First-principles data

- CO₂ [Pbcn], at p = 6 GPa: DFT-LDA volume 10.2 Å³ per atom [expt.: CO2 (Pa-3) at ambient pressure: volume 14.82 Å³/atom (150 K, diffraction)]
- TaNb₂Mo₂W₆ [Cm], (100) biaxial strain, ε = -2%: GGA-PBEsol volume 15.7 Å³ per atom
- Y₂WMoGe₂C [Cm], ε_[001] = -3%, uniaxial: PET-OMAD-S (machine-learned potential) volume 17.4 Å³ per atom
- BaMgSeSO₈ [R3], at p = 7.5 GPa: GGA-PBEsol volume 11.8 Å³ per atom
- Ag₂CuPS₄ [Fmm2]: MACE-MPA-0 (machine-learned potential) volume 20.5 Å³ per atom
- InAl₃P₃Sb [Pmm2], ε_[001] = -1%, uniaxial: GGA-PBEsol volume 23.6 Å³ per atom
- Cr₆GaGe [Pm3̄], (001) biaxial strain, ε = +1.2%: MACE-MPA-0 (machine-learned potential) volume 12.3 Å³ per atom
- La₂PdPtAu₂Al₄ [Amm2]: PET-OMat-S (machine-learned potential) volume 20.6 Å³ per atom